Calculated properties

With DFT (PBEsol), we obtain for B2 CoHf (110) (Pm-3m) (11.0 Å thick film) (remark: not the ground state; doubtful) a density of states within about 0.2 eV of the Fermi level of 0.793 states/eV per atom, a spin polarisation near the Fermi level of 4.31 % and a largest spin moment on one atom of 0.279 μB.
With DFT (PBE), we obtain for AuCu2 (P-3m1) a volume of 14.4 Å³ per atom.
Calculations on ordered Ta0.5Nb0.5C (11-20) (P-6m2) (7.6 Å thick film) with DFT (PBEsol) yield a density of states within about 0.2 eV of the Fermi level of 0.371 states/eV per atom.
Calculations on the (100) surface of NiB (Cmcm) (8.7 Å film) with BLYP (remark: doubtful: it includes the strain energy of another functional's geometry) yield a surface energy of 1.64 J/m².
With MACE-MPA-0+D3(BJ) (machine-learned potential), we obtain for CdH4O4Zn (P2/m) an energy of formation of -1.26 eV per atom.
With vdW-DF-C09, we obtain for the (11-20) surface of Hf4Al2CN (P-3m1) (8.0 Å film) a work function of 2.91 eV.
Calculations on Nb substituting for Mo in WMoO6 (P4mm) (1 in 4) with DFT (PBE) (remark: doubtful) yield a net spin moment of the cell of 0.107 μB and a largest spin moment on one atom of 0.007 μB.
With DFT (PBEsol), we obtain for B2NP (11-20) (R3m) (8.7 Å thick film) a surface energy of 0.63 J/m².
With r2SCAN+rVV10, we obtain for Pb4SSe2Te (100) (I4/mmm) (9.2 Å thick film) an ionization potential of 4.26 eV.
With r2SCAN+SOC, we obtain for face-centered cubic palladium (111) (4.5 Å thick film) a work function of 5.20 eV. In the lab, the (111) surface of Pd (Fm-3m) shows a work function of 5.44 eV ((111) face).
Calculations on the (0001) surface of trigonal Te (P3121) (6.0 Å film) with PBEsol+D3(BJ) yield an ionization potential of 5.47 eV. When Te (P3121) is measured, the ionisation energy is 4.9 eV (photoemission threshold).
Calculations on a substitutional Ni impurity at the Pt site (Ni_Pt) in L12 Au3Pt (Pm-3m) (substituted fraction x = 1/8) with SCAN (remark: doubtful) yield a density of states within about 0.4 eV of the Fermi level of 0.484 states/eV per atom.
With PBE+D3(BJ), we obtain for Cd2HgSSe2 (100) (Imm2) (4.3 Å thick film) an ionization potential of 5.57 eV.
With DFT (PBEsol), we obtain for the (010) surface of GaAl2Sb3 (Imm2) (19.6 Å film) an ionization potential of 4.71 eV.
With DFT (LDA), we obtain for a 2D form of CdCl2-type cadmium(II) bromide (R-3m) (1 monolayer) a cleavage energy of 0.12 J/m².
Calculations on ordered Zr0.5Ti0.5Si (010) (Pmc21) (5.2 Å thick film) with DFT (PBE) yield a surface energy of 2.25 J/m².
With DFT (PBEsol), we obtain for perovskite magnesium metagermanate (100) (Pnma) (10.3 Å thick film) a surface energy of 1.47 J/m².
Calculations on ordered Ga0.5In0.5N (R-3m) with PBEsol+D3 yield a computed band gap of 0.29 eV. Measurements on Ga0.5In0.5N (alloy, wurtzite, P63mc) find a band gap of 1.75 eV (film, 295 K, optical absorption).
Calculations on AgAlCu (I4mm) with EAM (force field) yield a lowest optical phonon at the zone centre (negative if imaginary) of 149.7 cm⁻¹.
Calculations on a neutral Al vacancy (site 1 of 5) in TaWAl10 (P312) (36-atom cell, from the pure elements) with MACE-MPA-0 (machine-learned potential) yield a defect formation energy of 1.78 eV.
Calculations on AsLiSe2 (110) (C2/m) (5.4 Å thick film) with DFT (PBEsol) yield a computed band gap of 0.40 eV. Measurements on bulk AsLiSe2 (Cc) find a band gap of 1.06 eV (powder).
Calculations on the (100) surface of rutile GeO2 (P42/mnm) (6.6 Å film) with DFT (PBEsol) yield an ionization potential of 8.48 eV.
Calculations on Al2C4TaTi5 (P3m1) with SevenNet-0 (machine-learned potential) yield an elastic constant C44 of 65.48 GPa and a Poisson's ratio (Hill average) of 0.297.
Calculations on neutral Ga on the Sb site (Ga_Sb) (site 4 of 5) in AlGaIn3Sb5 (R3m) (40-atom supercell, referenced to the pure elements) with PBE+D3(BJ) (remark: doubtful: it includes the strain energy of another functional's geometry) yield a defect formation energy of 1.25 eV.